Computed values

| compound | space group | system | theory | result | measured |
|---|---|---|---|---|---|
| CdZn3Se4 | P-43m | on the lattice of CdZn3S4 | TPSS | calculated band gap 1.8 eV | CdZn3Se4 (alloy, F-43m): band gap = 2.46 eV (film, 15 K, photoluminescence) |
| GaAl3P2Sb2 | P-4m2 | +2% biaxial strain in the (001) plane | DFT (PBE) | mean electron effective mass 0.14 electron masses | - |